First-principles data

compound & symmetry & method & V/N [Å³ per atom] & experimental value \\
\hline
trigonal SbTe & P-3m1, trigonal & r2SCAN+rVV10 & 32.4 & - \\
NiAs-type ScTe & - & r2SCAN+D4 & 25.4 & - \\
rhombohedral Cl6GdNa3 & R-3, rhombohedral & r2SCAN+rVV10 & 26.2 & - \\
orthorhombic AgGaS4Zn2 & Pmn21, orthorhombic & DFT (r2SCAN) & 20.6 & - \\
rhombohedral H4TiV & R-3m, rhombohedral & DFT-PBEsol & 6.5 & - \\
orthorhombic AgCuS & Pnma, orthorhombic & HSE06+D3 & 16.6 & AgCuS (Pmc21): volume 17.63 Å³/atom (120 K, diffraction) \\
orthorhombic HfTe & Pnma, orthorhombic & DFT (r2SCAN) & 24.0 & - \\
tetragonal Au3Fe & P4/mmm, tetragonal & DFT (r2SCAN) & 16.6 & - \\